Benchmark for C4H8O2S2 (P21/c)

Volume. Calculations give 9.61 Å³/atom with r²SCAN+rVV10. Measurements give 9.87 Å³/atom (110 K, diffraction).